Computed values

| formula | symmetry | case | functional | remark | result | lab value |
|---|---|---|---|---|---|---|
| indium gallium aluminum oxide InGaAl2O6 | #146 | [11-20] axis strained by +3%, remaining dimensions unchanged | HSE06@PBE | - | calculated E_g (direct) 4.226 eV | - |
| HfSiSe | #129 | ε_biax = +1% in the (001) plane | PET-OMat-S (machine-learned potential) | - | energy relative to the unstrained structure 1.201 meV per atom; average in-plane stress (tensile positive) 1.306 GPa | - |
| rubidium calcium hydride Rb2CaH4 | #139 | ε_biax = -3% in the (110) plane | WC | without LO-TO splitting | highest phonon wavenumber at q = 0 (without LO–TO splitting) 1205 1/cm | - |
| CoCuGa2 | Pmn21 | - | DFT-PBE | - | heat of formation -0.12 eV/atom | - |
| Ti-W-Ir-Cu compound TiWIrCu | #99 | - | PET-OMat-S (machine-learned potential) | - | single-crystal elastic constant C11 195.9 GPa; single-crystal elastic constant C12 248.5 GPa; single-crystal elastic constant C13 196.4 GPa; single-crystal elastic constant C33 264.6 GPa; single-crystal elastic constant C44 99.14 GPa | - |
| HfSTe | - | 2D form, in-plane ε_xx = ε_yy = +0.75% | DFT (r2SCAN) | doubtful | ionization energy 5.81 eV | - |
| Al2Se3 | R3 | - | DFT (r2SCAN) | - | V/N 25.0 Å3/atom | Al2Se3 (Cc): volume = 24.63 Å³/atom (diffraction) |
| B2NP | #156 | - | PET-OMat-S (machine-learned potential) | without LO-TO splitting | highest phonon wavenumber at q = 0 (without LO–TO splitting) 959 1/cm | - |